{"compound": "AsCs2Na", "space_group": "Cmcm, No. 63", "method": "r2SCAN+rVV10", "net magnetic moment [μB per atom]": 0.00}
{"compound": "zinc nitride fluoride (Zn2NF)", "space_group": "Pna21, No. 33", "system": "(010) facet", "method": "DFT-r2SCAN", "adsorption energy of whole CH4 in r2SCAN [eV]": -0.16}
{"compound": "NiSi", "space_group": "Cmcm", "method": "DFT-r2SCAN", "density [g/cm³]": 6.34, "energy above competing phases [meV/atom]": 184, "cohesive energy [eV/atom]": 4.95, "states at Fermi level [per eV per atom]": 0.33, "experiment": "NiSi (orthorhombic, Pnma): density 5.92 g/cm³ (theoretical density)"}
{"compound": "Ba4GeSe2", "space_group": "I-42d", "system": "no spin", "method": "DFT-r2SCAN", "calculated band gap [eV]": 0.80}
{"compound": "Ca2O16RbTh2Ti4V", "space_group": "P21/c, No. 14", "method": "DFT-r2SCAN", "bulk modulus [GPa]": 114}
{"compound": "In2O5Sn", "space_group": "C2/c, No. 15", "system": "(11-2) facet", "method": "DFT-r2SCAN", "surface energy [J/m²]": 1.27}
{"compound": "Al2MgS2Te2", "space_group": "C2, No. 5", "method": "r2SCAN+rVV10", "formation energy [eV per atom]": -1.00}
{"compound": "EuInNa2Sb2", "space_group": "Pmc21, No. 26", "method": "r2SCAN+rVV10", "net magnetic moment [μB per atom]": 0.00}
{"compound": "LiBiO2", "space_group": "Ibam", "method": "r2SCAN+rVV10", "density [g/cm³]": 7.36, "energy above competing phases [meV/atom]": -15, "cohesive energy [eV/atom]": 4.10}
{"compound": "CaC2-type barium peroxide", "method": "the study of doping limits (r2SCAN+rVV10, against HSE06's band edges)", "p-type doping limit above the valence-band top [eV]": 0.10}
{"compound": "Ta7Nb2Bi2", "space_group": "I4/mmm", "method": "DFT-r2SCAN", "shear modulus [GPa]": 25, "Young's modulus [GPa]": 67}
{"compound": "BeH6K2Si", "space_group": "P3m1, No. 156", "method": "DFT-r2SCAN", "bulk modulus [GPa]": 11}
{"compound": "BeMnHfO4", "space_group": "Pnma", "method": "r2SCAN+U", "net magnetic moment [μB per atom]": 0.00}
{"compound": "vacancy-ordered double perovskite potassium hexachlorotitanate", "method": "r2SCAN+rVV10", "bulk modulus [GPa]": 21}
{"compound": "BaSrOCl2", "space_group": "C2/m", "method": "r2SCAN+U ΔSCF, scaled to measurement", "estimated energy of Ce³⁺'s lowest 4f-5d absorption [eV]": 2.95}
{"compound": "Nb3Te4V2", "space_group": "Cm, No. 8", "method": "r2SCAN+rVV10", "net magnetic moment [μB per atom]": 0.00}
{"compound": "SiTe", "space_group": "P21/c", "method": "r2SCAN+rVV10", "bulk modulus [GPa]": 26}
{"compound": "BaO7Pr2Sc2", "space_group": "P42/mnm, No. 136", "method": "r2SCAN+rVV10", "density-of-states mass of the electrons [mₑ]": 1.23, "density-of-states mass of the holes [mₑ]": 9.86, "electrons' least distance to the next band, among the states near their edge [eV]": 0.00, "electron mass in the lightest direction [mₑ]": 0.56, "electron mass in the heaviest direction [mₑ]": 15.08, "distance from the electrons' edge to the other spin's [eV]": 0.00}
{"compound": "B3Se2S", "space_group": "C2/m", "method": "DFT-HSE06", "formation energy [eV per atom]": -0.31}
{"compound": "Ba2InN", "space_group": "Cmcm, No. 63", "system": "(001) facet", "method": "r2SCAN+rVV10", "work function [eV]": 2.42}
{"compound": "MgPtSn", "space_group": "F-43m, No. 216", "method": "DFT-r2SCAN", "net magnetic moment [μB per atom]": 0.00}
{"compound": "CuIrMg", "space_group": "Imma, No. 74", "method": "DFT-PBEsol", "net magnetic moment [μB per atom]": 0.00}
{"compound": "ordered InGa0.5Al0.5O3", "space_group": "P-1, No. 2", "method": "DFT-r2SCAN", "bulk modulus [GPa]": 158}
{"compound": "NaLaMgWO6", "space_group": "P21", "method": "r2SCAN+U", "volume [Å³ per atom]": 12.0, "experiment": "NaLaMgWO6 (C2/m): volume 12.05 Å³/atom (diffraction)"}
{"compound": "H4PtRb2", "space_group": "P42/mnm, No. 136", "method": "derived from HSE06, and from the study of self-trapping (r2SCAN, with the carrier's self-interaction removed)", "calculated band gap less the depth of the self-trapped hole's level [eV]": 2.24}
{"compound": "In3GaN4", "space_group": "I-42m", "method": "DD-RSH-CAM with spin-orbit coupling", "calculated excess of the least direct gap over the band gap by DD-RSH-CAM [eV]": 0.00}
{"compound": "CLaO4Rb", "space_group": "P-6m2, No. 187", "method": "DFT-PBEsol", "formation energy [eV per atom]": -2.37}
{"compound": "Co3Ni2Pt", "space_group": "C2, No. 5", "method": "DFT-r2SCAN", "formation energy [eV per atom]": -0.04}
{"compound": "CoNiTe2", "space_group": "P-3m1, No. 164", "method": "DFT-r2SCAN", "net magnetic moment [μB per atom]": 0.00}
{"compound": "BCd15Cu8HgIn7S32", "space_group": "P1, No. 1", "method": "r2SCANh", "formation energy [eV per atom]": -0.70}
{"compound": "O16PtW4Zn3", "space_group": "P-1, No. 2", "method": "r2SCAN+U", "volume [Å³ per atom]": 11.7}
{"compound": "monazite-type bismuth arsenate", "method": "DFT-PBEsol", "shear modulus [GPa]": 42, "Young's modulus [GPa]": 109}